{"compound": "Co₂PtW", "space_group": "I4/mmm, tetragonal", "system": "at p = 5 GPa", "method": "LAK", "density of states within about 0.4 eV of the Fermi energy [states/eV per atom]": 0.408, "highest spin moment of any atom [μB]": 1.943}
{"compound": "CuMg₅Rh", "space_group": "P4/mmm, tetragonal", "method": "PET-OMAD-S (machine-learned potential)", "VRH shear modulus G [GPa]": 26.54, "E_VRH [GPa]": 69.01, "elastic constant C11 [GPa]": 103.2, "elastic constant C12 [GPa]": 22.74, "elastic constant C13 [GPa]": 48.08, "elastic constant C33 [GPa]": 73.62}
{"compound": "H₂OSe", "space_group": "Pca2₁, orthorhombic", "system": "at p = 3 GPa", "method": "rev-vdW-DF2", "volume per atom [Å³ per atom]": 10.7}
{"compound": "NiSn₃Sr", "space_group": "I4mm, tetragonal", "method": "PBEsol+DMFT", "calculated band gap Eg [eV]": 0.00, "expt.": "band gap 0 eV (a metal, no gap)"}
{"compound": "BrClLa₂O₈P₄", "space_group": "I4/mmm, tetragonal", "method": "MACE-MPA-0 (machine-learned potential)", "remark": "without LO-TO splitting", "highest Γ-point phonon frequency [cm^-1]": 547}
{"compound": "LiPt₂Zr", "space_group": "P4/mmm, tetragonal", "method": "HSE06 hybrid DFT", "density of states within about 0.2 eV of the Fermi energy [states/eV per atom]": 0.245, "mean carrier speed at the Fermi energy [10⁵ m/s]": 8.183}
{"compound": "AlIn₃Mo₂Sc", "space_group": "Cmmm, orthorhombic", "system": "Cmmm ordering, 25% unlike pairs", "method": "r2SCAN meta-GGA", "E_form [eV/atom]": -0.09}
{"compound": "Mg₂O₆PY", "space_group": "R3, rhombohedral", "method": "HSE06 hybrid DFT", "calculated band gap Eg [eV]": 6.67}
{"compound": "BaMoO₆W", "space_group": "P-31m, trigonal", "method": "GGA-PBEsol", "E_form [eV/atom]": -2.32}
{"compound": "C5H12N2S", "space_group": "P21/c", "system": "at 0.5 GPa", "method": "rVV10", "volume per atom [Å³ per atom]": 8.4, "expt.": "C5H12N2S (P21/c) at ambient pressure: volume 9.82 Å³/atom (293 K, diffraction)"}
{"compound": "AsBaK", "space_group": "F-43m, cubic", "method": "DFT-LDA", "lowest zone-center optical phonon frequency (negative if imaginary) [cm^-1]": 109.6, "optical anisotropy Δn (ne − no)": 0.000}
{"compound": "C₂N₂S₂Se", "space_group": "Pnma, orthorhombic", "system": "at p = 1 GPa", "method": "evGW0@PBEsol", "calculated band gap Eg [eV]": 4.05}